compound	symmetry	case	method	result	experiment
ZrNb3O8	Cm	-	PBEsol	atomic volume 13.8 A^3/atom	-
rutile SnO2	-	-	SCAN	atomic volume 12.1 A^3/atom	volume 11.92 Å³/atom (diffraction)
RbTlO	P4/nmm	-	PBEsol+D3(BJ)	hole conductivity effective mass (directional harmonic mean) 0.951 m_0	-
Nb-Cu compound Nb3Cu	#221	-	PBEsol	enthalpy of formation 0.14 eV per atom	-
zinc gallium aluminum oxide (Zn2GaAl3O8)	#8	-	MACE-MPA-0+D3(BJ) (machine-learned potential)	modulus of rigidity (Hill average) 67.76 GPa; Hill-averaged Young's modulus 181.6 GPa; ν_VRH 0.340; polycrystalline longitudinal elastic wave velocity v_l 7.661 km/s; polycrystalline transverse sound velocity 3.769 km/s; θ_D from the mean sound velocity 581.4 K	-
Sn2GeSeTe2	#156	(0001) plane strained biaxially by +0.5%	LDA	E_strain 0.348 meV atom⁻¹; average of the two in-plane principal stresses (tension taken as positive) 0.408 GPa	-
antifluorite K2Te	-	pressure: 4 GPa	HSE06	computed bandgap 3.31 eV	-
W	-	-	LDA	DOS near E_F (about ±0.2 eV) 0.454 states/eV per atom; average Fermi velocity 8.464 10⁵ m/s	-